Co2Si [P6_3/mmc], at 6 GPa | PBEsol | cell volume per atom 10.1 Å³ per atom [experimental value: Co2Si (Pnma) at ambient pressure: volume = 10.89 Å³/atom (diffraction)]
bixbyite In2O3 [Ia-3] | PBE | cell volume per atom 13.6 Å³ per atom [experimental value: volume = 12.94 Å³/atom (diffraction)]
TiSi3C3Sn [P3m1] | PBE | cell volume per atom 14.1 Å³ per atom
Sn3Si3C2Ge4 [Pmm2], -1% biaxial strain in the (100) plane | PBEsol | cell volume per atom 19.7 Å³ per atom
M'-YTaO4 | r2SCAN+D3(BJ)-ATM | cell volume per atom 12.2 Å³ per atom [experimental value: volume = 12.21 Å³/atom (diffraction)]
Ga3NO3 [R-3m], +1% uniaxial strain along [11-20] | PBE | cell volume per atom 10.8 Å³ per atom
Y3TlZnP4 [P-43m], -1.6% biaxial strain in the (001) plane | WC | cell volume per atom 28.7 Å³ per atom
HgB2TiO6 [R-3], +1.5% biaxial strain in the (0001) plane | PBE | cell volume per atom 11.0 Å³ per atom
MnHgTe2 [R3m] | LDA (remark: not the ground state) | cell volume per atom 31.5 Å³ per atom
Sc2GaAlO6 [R3] | PBEsol | cell volume per atom 10.2 Å³ per atom
ordered Zn0.5Hg0.5I2 [P-4m2], -1.6% uniaxial strain along [100] | r2SCAN+rVV10 | cell volume per atom 37.6 Å³ per atom
IrAl2 [Fm-3m] | r²SCAN | cell volume per atom 16.8 Å³ per atom
PdNi [R-3m], -2% biaxial strain in the (0001) plane | MACE-MPA-0 (machine-learned potential) | cell volume per atom 13.0 Å³ per atom
AlAg [P4/mmm] | r²SCAN | cell volume per atom 16.5 Å³ per atom [experimental value: AlAg (R-3m): volume = 17.18 Å³/atom (diffraction)]
Co3NiSi8 [Pm-3m], -1.5% biaxial strain in the (110) plane | GFN1-xTB (tight binding) | cell volume per atom 13.7 Å³ per atom
ordered Ga0.75Al0.25Sb [R3m], -1% uniaxial strain along [0001] | r2SCAN+D3(BJ) | cell volume per atom 28.4 Å³ per atom